Simulation summary

Q: What does GW (G0W0 from PBE) give for YNbO4 [P21] (-1% biaxial strain in the (001) plane)?
A: The calculated direct band gap is 4.326 eV.
Experiment gives unstrained YNbO4 (monoclinic fergusonite, C2/c) a band gap of 4.55 eV (powder, UV-vis diffuse reflectance).

Task: estimate the PBE result for YPb₂Ge₂ [P3̄m1].
Answer: mean atomic volume 29.0 Å3/atom

Q: What does r2SCAN give for MoCo₂B₄ [Immm] (under biaxial strain of +1.5% in the (010) plane)?
A: The electronic DOS in a window of about ±0.2 eV centered on the Fermi energy is 0.254 states/eV per atom.

Q: What does GFN1-xTB (tight binding) give for Al3P2As [P3m1] (+0.75% uniaxial strain along [0001])?
A: The lowest zone-centre optic mode frequency (negative when imaginary) is 60.76 1/cm.

Q: What does PBE give for CdZn₃O₄ [Amm2] (remark: without LO-TO splitting)?
A: The top zone-centre optical mode is 547 1/cm.

Q: What does WC give for rock-salt InN [Fm3̄m] (remark: without LO-TO splitting)?
A: The top zone-centre optical mode is 276 1/cm.
When InN (F-43m) is measured, the highest zone-centre phonon is 457 cm⁻¹ (film, Raman scattering).

Task: estimate the PET-OMAD-S (machine-learned potential) result for Zr₃Si₃N₈ [R3].
Answer: heat of formation -1.24 eV per atom

Q: What does PBE give for Pb2RuSnO6 [I4/m]?
A: The mean atomic volume is 13.4 Å3/atom.

Q: What does PBE give for ScCrO₃ [R3c] (spin polarisation off)?
A: The ΔE vs. ferromagnetic start is 1224 meV per Cr atom.

Task: estimate the GW (G0W0 from PBE) result for SnPtS₄ [C2/m] (under biaxial strain of -1.5% in the (001) plane).
Answer: calculated direct band gap 1.975 eV

Q: What does PBE give for TiO₂ [P3₁21] (+1% axial strain along [0001] at fixed cross-section)?
A: The ⟨d_NN⟩ is 1.825 angstrom, the distance from oxygen to the closest atom in its first coordination shell is 1.825 angstrom and the maximum distance from O to its first-shell neighbors is 1.825 angstrom.

Task: estimate the SevenNet-0 (machine-learned potential) result for CePbAl₂O₆ [R32].
Answer: mean atomic volume 11.1 Å3/atom

Task: estimate the PBE+U result for Li₂V₃GaO₈ [P2/c].
Answer: cell parameter a 5.951 angstrom, unit cell dimension b 5.971 angstrom, cell length c 10.28 angstrom and angle between the a and c axes of the conventional cell 125.0 °

Task: estimate the PBEsol result for Sc₂YN₃ [P3̄m1].
Answer: electronic DOS in a window of about ±0.4 eV centered on the Fermi energy 0.041 states/eV per atom, G_VRH 146.2 GPa, polycrystalline Young's modulus (Hill) 351.0 GPa, elastic stiffness coefficient c11 385.7 GPa, elastic stiffness coefficient c12 100.1 GPa and elastic stiffness coefficient c13 96.16 GPa

Task: estimate the MACE-MPA-0 (machine-learned potential) result for SnSi₃O₈ [Immm] (under biaxial strain of -3% in the (010) plane).
Answer: mean atomic volume 8.8 Å3/atom

Q: What does TPSS give for MgSn2TeO6 [Fm-3m] (on the lattice of MgPb2TeO6)?
A: The calculated band gap is 2.08 eV.